First-principles data

We ran PBE0@PBE on an atomically thin sheet of PbSe and found that its valence band maximum below the vacuum level is 5.01 eV.
We ran SevenNet-0 (machine-learned potential) on InGa2Sb3 (Cm) and found that its lowest Γ-point phonon frequency excluding acoustic modes (imaginary reported as negative) is 48.55 1/cm.
When the (010) surface of CSi7 (Cm) (3.6 Å film) is calculated with PBEsol, the valence band maximum below the vacuum level is 5.11 eV.
When Sn at the Ga position in ZnGaInO4 (R3m) (1 in 4) is calculated with PBE, the a is 3.407 Å, the lattice parameter c is 26.38 Å, the average bond length at the dopant site (5 nearest neighbors) is 2.059 Å and the relative change in volume per atom is 3.699 %.
We ran PBEsol on NaCuCl2 (P3m1) and found that its a is 3.930 Å, its lattice parameter c is 6.797 Å, its density is 2.875 g/cc, its mean distance to the closest neighbouring atom is 2.378 Å and its avg. distance from Na to its 4 NNs is 2.600 Å.
When an atomically thin sheet of NbLaN2Cl2 (R3m) (1 layer) is calculated with PET-OMat-S+D3(BJ) (machine-learned potential), the ΔHf is -1.56 eV atom⁻¹.
We ran PBE+rVV10L on ordered W0.5Mo0.5Se2 (P-3m1) and found that its calculated largest spacing between adjacent energy levels near the Fermi level is 0.741 eV and its calculated gap between the highest occupied and lowest unoccupied levels is 0.741 eV. In experiments on W0.5Mo0.5Se2 (monolayer, P63/mmc), the optical gap is 1.63 eV (monolayer, 12 K, photoluminescence).
When Cd at the In position in InTe (P63/mmc) (1 in 16) is calculated with LDA (remark: doubtful), the total spin moment ms of the cell is 0.222 Bohr magnetons and the largest single-site spin moment (m_max) is 0.017 Bohr magnetons.
We ran PBE on WHf (Cmmm) and found that its DOS near EF (about ±0.2 eV) is 1.187 states/eV per atom and its mean Fermi speed is 4.982 10⁵ m/s.
We ran PET-OMat-S (machine-learned potential) on NiRuGe2 (P21/m) and found that its lowest Γ-point phonon frequency excluding acoustic modes (imaginary reported as negative) is 94.76 1/cm.
We ran PBE+D3 on Si at the Sb position in K2Sb2Al2O7 (P-3m1) (1 in 4) and found that its total spin moment ms of the cell is 1 Bohr magnetons and its largest single-site spin moment (m_max) is 0.985 Bohr magnetons.
We ran revPBE on the (11-20) surface of Al2NP (R3m) (7.0 Å film) (remark: doubtful: it includes the strain energy of another functional's geometry) and found that its surface energy γ is 0.37 J/m^2.
When O at the N position (next to 4 Hf and 2 Ti) in ordered Hf0.75Ti0.25N (Pm-3m) (1 in 16) is calculated with optB88-vdW (remark: doubtful: it includes the strain energy of another functional's geometry), the substitutional energy is -1.52 eV.
We ran EAM (force field) on AlCuAg (P3m1) and found that its G_VRH is 37.21 GPa, its Hill Young's modulus EH is 101.2 GPa, its elastic tensor component C11 is 180.6 GPa, its elastic tensor component C12 is 95.32 GPa, its elastic tensor component C13 is 84.28 GPa and its elastic tensor component C33 is 192.5 GPa.
When ordered In0.5Ga0.5P0.5As0.5 (Cm) is calculated with HSE06@PBE, the calculated direct gap Eg,dir is 1.188 eV.
We ran PBE on the (001) surface plane of Co2Rh (Immm) (3.8 Å film) and found that its magnetic moment per atom is 1.53 Bohr magnetons per atom.
We ran PBEsol on Ge2BiSbTe2Se3 (Cm) (remark: doubtful: the cell and its end members may not have kept one structure) and found that its energy of mixing ΔE_mix (reference states: Ge2BiSbTe5 and Ge2BiSbSe5, both in space group Cm) is 3.653 meV per atom.
When Mg7S6Se (Imm2) is calculated with r2SCAN, the calculated largest spacing between adjacent energy levels near the Fermi level is 3.622 eV and the calculated gap between the highest occupied and lowest unoccupied levels is 3.622 eV.
We ran PBE+D3(BJ) on an atomically thin sheet of ordered PtSe1.5Te0.5 (P3m1) (1 layer) and found that its mean distance to the closest neighbouring atom is 2.563 Å, its vertical distance between the top and bottom atoms is 7.692 Å and its a is 3.814 Å.
When Pd2SrAs2 (I4/mmm) is calculated with PBE, the DOS near EF (about ±0.4 eV) is 0.435 states/eV per atom.
When the (010) surface plane of PtTiSi2 (Pmc21) (14.0 Å film) is calculated with r2SCAN, the work function is 4.84 eV.
We ran PBEsol on the (010) surface plane of M'-TaYO4 (P2/c) (10.8 Å film) and found that its mean distance to the closest neighbouring atom is 1.958 Å, its extent of the slab's atomic coordinates along the surface normal is 9.990 Å and its shortest interatomic distance is 1.845 Å.
When Bi at the Te position in ordered PbS0.5Te0.5 (R-3m) (1 in 7) is calculated with HSE06, the calculated largest spacing between adjacent energy levels near the Fermi level is 0.433 eV and the calculated gap between the highest occupied and lowest unoccupied levels is 0.128 eV.
When a neutral missing Si atom in B20 CoSi (P213) (32-atom cell) is calculated with PBEsol (remark: doubtful: the moment doesn't fit the electron count, so bands are partly filled on this k-mesh), the total spin moment ms of the cell is 2.668 Bohr magnetons and the largest single-site spin moment (m_max) is 0.237 Bohr magnetons.
When B1 BaTe is calculated with PET-OMAD-S+D3(BJ) (machine-learned potential), the atomic volume is 40.0 Å^3/atom. Measurements on it find a volume of 42.62 Å³/atom (diffraction).
We ran PBE on a sheet of YCl and found that its work function is 4.70 eV.
We ran r2SCAN on Sn2GeSiO8 (C2) (remark: doubtful) and found that its orientationally averaged effective hole mass (harmonic average) is 5.997 m0.
We ran HSE06@PBE on a neutral missing Si atom in sinoite (Si2N2O) (30-atom cell) and found that its calculated largest spacing between adjacent energy levels near the Fermi level is 4.152 eV, its calculated gap between the highest occupied and lowest unoccupied levels is 1.144 eV, its total spin moment ms of the cell is 4 Bohr magnetons and its largest single-site spin moment (m_max) is 0.356 Bohr magnetons.
When Mg4SnSi3N8 (P3m1) is calculated with r2SCAN, the atomic volume is 11.5 Å^3/atom.
When C at the N position (next to 3 Al and 1 Ga) in ordered Ga1.5Al0.5NP (P3m1) (1 in 8) is calculated with PBE+D3(BJ), the calculated gap between the highest occupied and lowest unoccupied levels is 0.000 eV.
We ran SCAN on an atomically thin sheet of rhombohedral CrBr3 (2 layers) and found that its largest single-site spin moment (m_max) is 2.775 Bohr magnetons.
We ran r2SCAN on a neutral P interstitial in AlGaNP (P3m1) (under +0.8% of biaxial strain in the (0001) plane, 32-atom cell) and found that its total spin moment ms of the cell is 1 Bohr magnetons and its largest single-site spin moment (m_max) is 0.102 Bohr magnetons.